{"formula": "cubic CaGeO3 perovskite", "xc": "DFT-HSE06", "calculated smallest direct gap [eV]": 3.849}
{"formula": "Rb2YScS4", "sg": "P2/m", "xc": "DFT-PBEsol", "static dielectric constant": 13.9}
{"formula": "Pb3Sn2SeTe4", "sg": "R-3m", "xc": "optB88-vdW", "formation energy [eV per atom]": -0.42}
{"formula": "ordered Sc0.25Al0.75N", "sg": "R3m", "case": "-0.75% biaxial strain in the (0001) plane", "xc": "DFT-r2SCAN", "remark": "without LO-TO splitting", "highest zone-center phonon [cm⁻¹]": 839}
{"formula": "TaGaP", "sg": "P4/nmm", "xc": "DFT-HSE06", "density of states within about 0.2 eV of the Fermi level [states/eV per atom]": 0.300}
{"formula": "ScTe", "sg": "P63/mmc", "xc": "PET-OMat-S (machine-learned potential)", "volume [Å³ per atom]": 25.6, "experimental value": "volume 24.71 Å³/atom (293 K, diffraction)"}
{"formula": "Pd8TeS", "sg": "P-4", "case": "-2.4% biaxial strain in the (001) plane", "xc": "CHGNet 0.3.0 (machine-learned potential)", "lowest optical phonon at the zone centre (negative if imaginary) [cm⁻¹]": 27.32}
{"formula": "YZrSn4", "sg": "F-43m", "xc": "DFT-PBEsol", "volume [Å³ per atom]": 25.2}
{"formula": "TiAuB", "sg": "Cmcm", "case": "on the lattice of TiCuB", "xc": "DFT-r2SCAN", "density of states within about 0.2 eV of the Fermi level [states/eV per atom]": 0.287}
{"formula": "AuInGa2", "sg": "P4/mmm", "xc": "PET-OMat-S (machine-learned potential)", "remark": "without LO-TO splitting", "highest zone-center phonon [cm⁻¹]": 131}
{"formula": "HfSe", "sg": "P6_3/mmc", "xc": "DFT-r2SCAN", "remark": "doubtful", "density of states within about 0.2 eV of the Fermi level [states/eV per atom]": 0.326, "mean Fermi velocity [10⁵ m/s]": 4.522}
{"formula": "CuGa3Sb2Se2", "sg": "P-4m2", "xc": "r2SCAN0", "calculated smallest direct gap [eV]": 1.225}